{"compound": "NaNi3O6", "space_group": "C2/m, No. 12", "method": "r2SCAN", "remark": "the magnetic order is undecided", "largest atomic moment [μB]": 0.81, "magnetisation [T]": 0.00, "lead of parallel spins over the best other order [meV per magnetic atom]": -1}
{"compound": "Mg2Ni3O8", "space_group": "C2/m, No. 12", "method": "r2SCAN's bands fitted to HSE06's (with spin-orbit coupling)", "band gap of the bands used, in HSE06 with spin-orbit coupling [eV]": 2.60}
{"compound": "Ta2WOs", "space_group": "Fm-3m, No. 225", "system": "start: r²SCAN", "method": "G₀W₀@r2SCAN", "quasiparticle weight Z at the Fermi level by G0W0 from r2SCAN": 0.74, "narrowing of the bands at the Fermi level by G0W0 from r2SCAN [%]": -1, "occupied bandwidth by G0W0 from r2SCAN [eV]": 9.30}
{"compound": "Ba3Lu4O9", "space_group": "R3, No. 146", "method": "r2SCAN", "calculated least direct gap [eV]": 3.95, "expt.": "band gap = 5.64 eV (powder, diffuse reflectance)"}
{"compound": "trirutile Cr2WO6", "method": "r2SCAN+U with the gap of HSE06, with independent particles", "film's extinction coefficient k at 248 nm": 0.69, "film's refractive index n at 248 nm": 2.74}
{"compound": "Ag2Ga2TeSe3", "space_group": "C2", "system": "(110) surface", "method": "r2SCAN+rVV10", "surface energy [J/m²]": 0.47}
{"compound": "MgCdZn2S4", "space_group": "I-4, No. 82", "method": "at 0 K, r2SCAN", "largest clamped Pockels coefficient r [pm/V]": 2.02, "largest clamped n³r over the permittivity along the field [pm/V]": 2.76, "clamped n³r in the best direction [pm/V]": 22.4}
{"compound": "akimotoite (magnesium metasilicate)", "space_group": "R-3, No. 148", "method": "r2SCAN", "volume [Å³ per atom]": 8.7, "expt.": "volume = 8.75 Å³/atom (diffraction)"}
{"compound": "Na3Lu(PO4)2", "space_group": "C2/m", "method": "r2SCAN0", "calculated least direct gap [eV]": 7.94, "density [g/cm³]": 4.27, "energy above competing phases [meV/atom]": -7}
{"compound": "MgAl2GeN4", "space_group": "I-42m, No. 121", "method": "strained cells' levels (r2SCAN, without spin-orbit coupling)", "holes' deformation potential [eV]": 3.0}
{"compound": "Hf6CoBi2", "space_group": "P-62m", "system": "(10-10) surface, no spin", "method": "r2SCAN", "work function [eV]": 4.03}
{"compound": "Sr2VBr6", "space_group": "C2/m, No. 12", "method": "r2SCAN+U+rVV10", "remark": "the magnetic order is undecided", "net moment [μB per atom]": 0.33}
{"compound": "BaY2NiO5", "space_group": "Immm, No. 71", "system": "temperature: 300, mass of: Ba, mass: 34.0", "method": "Boltzmann equation in r2SCAN, with Ba's mass set to 34", "remark": "without scattering by spins", "lattice thermal conductivity along b at 300 K by the Boltzmann equation in r2SCAN, with one element's mass changed [W/(m K)]": 3.81, "lattice thermal conductivity along c at 300 K by the Boltzmann equation in r2SCAN, with one element's mass changed [W/(m K)]": 3.48}
{"compound": "Sc3Sb2S", "space_group": "P-3m1, No. 164", "method": "r2SCAN", "net moment [μB per atom]": 0.00}
{"compound": "Sn2TeS2", "space_group": "Ama2, No. 40", "method": "r2SCAN+rVV10", "net moment [μB per atom]": 0.00}
{"compound": "MgBe2Se3", "space_group": "Cmc21, No. 36", "system": "temperature: 300, grain: 20", "method": "r2SCAN", "lattice thermal conductivity along c at 300 K by the Boltzmann equation in r2SCAN [W/(m K)]": 21.73}